{"compound": "In3AlAs4", "space_group": "P3m1", "system": "(11-20) surface, 4.2 Å film", "method": "r²SCAN+rVV10", "ionization potential (IP) [eV]": 5.69}
{"compound": "BaCu2Si(100)", "space_group": "Pmmn", "system": "12.5 Å thick", "method": "vdW-DF-cx", "remark": "doubtful", "average DOS within approximately ±0.2 eV of the Fermi level [states/eV per atom]": 0.360}
{"compound": "Zr6InBi", "space_group": "Pm-3", "method": "DFT-r2SCAN", "V/N [Å^3/atom]": 22.8}
{"compound": "KVCl6", "space_group": "F-43m", "system": "(110) surface, 17.0 Å film", "method": "DFT-PBEsol", "electron affinity [eV]": 6.42}
{"compound": "SrInClBr2", "space_group": "P21/m", "method": "DFT-HSE06", "unit-cell parameter a [Å]": 7.803, "lattice constant b [Å]": 4.754, "length of lattice vector c [Å]": 9.606}
{"compound": "monoclinic CaGe2O5", "system": "Cr dopant on a Ca site, substituted fraction x = 1/4", "method": "DFT-HSE06", "unit-cell parameter a [Å]": 6.469, "lattice constant b [Å]": 8.751, "length of lattice vector c [Å]": 6.926, "average bond length at the dopant site (7 nearest neighbors) [Å]": 2.378, "volumetric strain based on volume per atom [%]": -2.007}
{"compound": "Ti2NbSn(110)", "space_group": "Ama2", "system": "4.3 Å thick", "method": "DFT-HSE06", "remark": "doubtful: it includes the strain energy of another functional's geometry", "surface energy per unit area [J m⁻²]": 1.81}
{"compound": "CrSbSe", "space_group": "P213", "method": "PET-OMat-S (machine-learned potential)", "V/N [Å^3/atom]": 22.0}
{"compound": "rutile-type silicon dioxide", "experimental value": "a = 4.179, c = 2.665 Å (powder), density 4.28 g/cm³ (stishovite, calculated from X-ray cell)", "method": "DFT-r2SCAN", "unit-cell parameter a [Å]": 4.183, "length of lattice vector c [Å]": 2.673, "mass per unit volume [g/cm^3]": 4.266, "avg. NN distance r_NN [Å]": 1.762, "average distance between Si and its 6 nearest neighbours [Å]": 1.778}
{"compound": "beta-silicon nitride", "system": "Nb dopant on a Si site, substituted fraction x = 1/18", "method": "r²SCAN-L", "total spin magnetic moment of the cell [μ_B]": 1, "max. atomic spin moment m_s [μ_B]": 0.680}
{"compound": "Ba2LaTi2O7", "space_group": "I4/mmm", "system": "neutral Ti vacancy, 24-atom host supercell", "method": "DFT-r2SCAN", "average DOS within approximately ±0.4 eV of the Fermi level [states/eV per atom]": 0.486}
{"compound": "BiGaO3", "space_group": "Pnma", "system": "(100) surface, 8.4 Å film", "method": "N12-SX", "calculated band-gap energy [eV]": 3.67}